MgCr2O4 (Cmcm, #63); PBE+U; formation enthalpy -2.47 eV per atom [lab value: MgCr2O4 (Fd-3m): formation enthalpy -1784.1 kJ/mol (298 K)]
NbAu2 (P6/mmm, #191); r2SCAN; formation enthalpy -0.16 eV per atom
Ba2GaSe4 (P21/c); PBEsol; formation enthalpy -1.44 eV per atom
red bronze KMo3O9 (C2/m, #12); BEEF-vdW; formation enthalpy -2.02 eV per atom
zircon TbVO4; HSE06; formation enthalpy -3.15 eV per atom
rutile IrO2; PBEsol; formation enthalpy -0.89 eV per atom [lab value: formation enthalpy -58 kcal/mol (298 K)]
jalpaite (Ag3CuS2); optB88-vdW; formation enthalpy -0.08 eV per atom
antifluorite Na2Se; r2SCAN-L; formation enthalpy -1.22 eV per atom [lab value: formation enthalpy -342 kJ/mol (298 K, thermochemical tables)]
TaCl4 (C2/m, #12); RPBE; formation enthalpy -1.30 eV per atom [lab value: formation enthalpy -705 kJ/mol (monoclinic, 298 K)]
calcite-type GaBO3; LAK; formation enthalpy -2.36 eV per atom
Sr(N3)2 (Fddd, #70); r2SCANh; formation enthalpy -0.20 eV per atom [lab value: formation enthalpy 8.8 kJ/mol (298 K)]
orthorhombic ZnSiN2 (Pna2_1, #33); r2SCAN+D4; formation enthalpy -1.03 eV per atom
cubic TaC; PBEsol; formation enthalpy -0.68 eV per atom [lab value: formation enthalpy -144.1 kJ/mol (compiled thermochemical value)]
NH4Cl phase III; PBEsol; formation enthalpy -0.70 eV per atom [lab value: NH4Cl (solid, Pm-3m): formation enthalpy -314 kJ/mol (298 K)]
orthorhombic LaScO3 (Pnma, #62); PBE+D3; formation enthalpy -3.61 eV per atom
DyAs (Fm-3m); r2SCANh; formation enthalpy -1.86 eV per atom [lab value: formation enthalpy -78.1 kcal/mol (NaCl structure)]